Calculations on scandium antimonide (P63/mmc) with revTPSS yield a formation energy from the elements of -1.00 eV atom⁻¹. Experiment gives ScSb (Fm-3m) a formation enthalpy of -224 kJ/mol (298 K, direct synthesis calorimetry).
Calculations on Mo4S3 (R-3m) with rev-vdW-DF2 yield a formation energy from the elements of -0.20 eV atom⁻¹.
With SevenNet-0 (machine-learned potential), we obtain for KCaNb2O6 (Cmmm) a formation energy from the elements of -2.62 eV atom⁻¹.
Calculations on SnW3Se8 (Imm2) with rev-vdW-DF2 yield a formation energy from the elements of -0.30 eV atom⁻¹.
With PBEsol, we obtain for SrB2PbSe6 (R-3) a formation energy from the elements of -0.37 eV atom⁻¹.
With PBEsol, we obtain for InAl6P6Sb (R3m) a formation energy from the elements of -0.41 eV atom⁻¹.
Calculations on Al7P4As3 (R3m) with r2SCAN yield a formation energy from the elements of -0.69 eV atom⁻¹.
Calculations on TaV2C2 (R-3m) with MACE-MPA-0 (machine-learned potential) yield a formation energy from the elements of -0.57 eV atom⁻¹.
With r2SCAN, we obtain for MoAg (Pmma) a formation energy from the elements of 0.54 eV atom⁻¹.
Calculations on CaCuOSe (P4/nmm) with MS-B86bl yield a formation energy from the elements of -1.03 eV atom⁻¹.
With PET-OMat-S (machine-learned potential), we obtain for CoCuAl6 (P-6m2) a formation energy from the elements of -0.17 eV atom⁻¹.
Calculations on SmBi2O4Cl (P4/mmm) with SevenNet-l3i5 (machine-learned potential) yield a formation energy from the elements of -2.02 eV atom⁻¹.